According to PBEsol, a neutral vacancy on the magnesium sublattice (V_Mg) (site 2 of 2) in Mg₂Au (space group Pnma, No. 62) (24-atom supercell) has a density of states within about 0.4 eV of the Fermi level of 0.348 states/eV per atom.
According to r2SCAN, zirconium at the molybdenum position (Zr_Mo) (site 2 of 2) in β′-molybdenum trioxide (space group P2₁/c, No. 14) (site fraction 1/8) has a lattice constant a of 7.425 Å, a lattice constant b of 7.752 Å, a lattice constant c of 10.79 Å, a mean distance from the doped site to its 4 nearest neighbours of 2.046 Å and a change in volume per atom of 5.150 %.
At the r2SCAN level, the MgZn₂SSe₂(100) surface (space group I4̄m2, No. 119) (6.0 Å thick film) shows an electron affinity of 3.40 eV.
According to optPBE-vdW, Li substituting for Ag (site 3 of 3) in Ag5Cu2 (space group I4/mmm) (1 in 25) has a density of states within about 0.4 eV of the Fermi level of 0.279 states/eV per atom.
According to PBEsol+SOC, URhSn (space group P6̄2m, No. 189) has a theoretical band gap of 0.00 eV.
At the WC level, phosphorus at the germanium position (P_Ge) (site 1 of 3) in Ti₅Pt₃Ni₂Ge₅ (space group C2, No. 5) (site fraction 1/10) (remark: doubtful: it includes the strain energy of another functional's geometry) shows a substitution energy of 0.03 eV.
At the PBEsol level, RbAgGaF6 (space group C2) (remark: without LO-TO splitting) shows a highest zone-center phonon of 523 cm⁻¹.
At the HISS level, a sheet of Ti2SiAsTe2 shows a work function of 4.94 eV.
At the r2SCAN+D3(BJ) level, a 2D form of HfZr₂S₃Se₃ (space group Cm, No. 8) (1-layer-thick film) (remark: doubtful) shows an ionization energy of 6.14 eV.
According to mBEEF, Mg₂Cd₂Hg₄Te₇Se (space group I4mm, No. 107) has a density of states within about 0.4 eV of the Fermi level of 0.421 states/eV per atom.
At the r2SCAN+SOC level, the Au₆AgIn₃(100) surface (space group P2₁/m, No. 11) (8.2 Å thick film) shows a work function of 4.33 eV.
At the r2SCAN level, La₆RhTe₂ (space group P6̄2m, No. 189) shows a lattice constant a of 8.867 Å and a lattice constant c of 4.078 Å.
At the HISS level, arsenic at the selenium position (As_Se) in MgAg₂SnSe₄ (space group I4̄2m, No. 121) (x_As = 5%) (remark: doubtful: the step to a band edge, which was taken from another method's bands, may not hold here) shows a theoretical widest gap near the Fermi level of 1.322 eV and a theoretical gap between filled and empty levels of 1.322 eV.
According to r2SCAN, the V₄NiGa(100) surface (space group Cmmm, No. 65) (5.9 Å thick film) has a work function of 4.53 eV.
According to WC, MgCd₇Ga (space group Fmm2, No. 42) has a density of states within about 0.4 eV of the Fermi level of 0.344 states/eV per atom.
According to r2SCAN, BaSrNi2O6 (space group P-6m2) has an electron effective mass of 1.48 electron masses.
At the HSE06 level, Ta₃Mn₃Co₃AlGa₂ (space group Imm2, No. 44) (remark: doubtful: it includes the strain energy of another functional's geometry) shows an energy of mixing from TaMnCoGa and TaMnCoAl in the F-43m structure of -1.000 meV/atom.
According to PBEsol, Sn₂HgBi₂ (space group P4/mbm, No. 127) (remark: without LO-TO splitting) has a highest zone-center phonon of 111 cm⁻¹.
At the LDA level, a neutral vacancy on the platinum sublattice (V_Pt) (9-fold site) in Ca₃Pt₄Si₂ (space group C2/m, No. 12) (27 atoms per supercell, pure elements as reference) (remark: doubtful: it includes the strain energy of another functional's geometry) shows a formation energy of 1.81 eV.
At the PBEsol level, the Zr₂Ge(100) surface (space group P4/nmm, No. 129) (9.8 Å thick film) shows a surface energy of 1.99 J/m².
At the r2SCAN level, Cu₂HgGeS₂Se₂ (space group Fmm2, No. 42) (remark: doubtful: the gap is so narrow that the bands may be inverted) shows a hole mass (harmonic mean over directions) of 0.607 m_e.
According to r2SCAN, the Cd₅ZnSe₆(101̄0) surface (space group P31m, No. 157) (6.4 Å thick film) has an electron affinity of 3.87 eV.
At the PET-OMAD-S (machine-learned potential) level, a neutral Al interstitial in YSc2AlC (space group P4/mmm) (30-atom cell, from the pure elements) shows a formation energy of 1.12 eV.
At the HSE06 level, CaHfIrGa (space group F4̄3m, No. 216) shows a lattice constant a of 6.565 Å, a density of 11.28 g/cm³, a mean distance to the nearest neighbour of 2.843 Å and a mean distance from Hf to its 8 nearest neighbours of 2.843 Å.
At the MGGAC level, a neutral vacancy on the vanadium sublattice (v_V) (next to 4 Ti and 4 V) in TiV₃ (space group Fm3̄m, No. 225) (32-atom supercell) shows a density of states within about 0.4 eV of the Fermi level of 1.478 states/eV per atom.
At the HSE06 level, a neutral nickel antisite on the bismuth site (Ni_Bi) in LaNiBi (space group F4̄3m, No. 216) (24 atoms per supercell, pure elements as reference) (remark: doubtful: it includes the strain energy of another functional's geometry) shows a formation energy of 3.80 eV.
At the HSE06 level, tellurium at the iodine position (Te_I) (site 2 of 3) in germanium diiodide (space group R3̄m, No. 166) (x_Te = 4.17%) shows a theoretical widest gap near the Fermi level of 1.948 eV, a theoretical gap between filled and empty levels of 0.095 eV and a largest spin moment on one atom of 0.276 μB. In the lab, undoped GeI2 (P-3m1) shows a band gap of 2.59 eV (optical measurement).
According to PBEsol, NbCoSi (space group P4/nmm, No. 129) has a volume of 13.2 Å³ per atom.
At the rev-vdW-DF2 level, a 2D form of NbPdTe₂ (space group P2₁/c, No. 14) (2-layer) shows a theoretical band gap of 0.00 eV.
At the r2SCAN level, the Zn₂InSb₂(112̄0) surface (space group P3̄m1, No. 164) (8.6 Å thick film) shows a mean distance to the nearest neighbour of 2.738 Å, a distance between the film's outermost nuclei of 7.311 Å and a shortest distance between two atoms of 2.581 Å.
At the r2SCAN level, a neutral vacancy on the molybdenum sublattice (V_Mo) (next to 1 Mo and 11 Pd) in Mo₃Pd₁₃ (space group Amm2, No. 38) (Mo-rich limit, 32-atom supercell) shows a formation energy of 1.40 eV.
At the MS1 level, Fe4Pd5 (space group I4/mmm) shows a density of states within about 0.4 eV of the Fermi level of 0.771 states/eV per atom, a spin polarisation near the Fermi level of -60.39 % and a largest spin moment on one atom of 3.212 μB.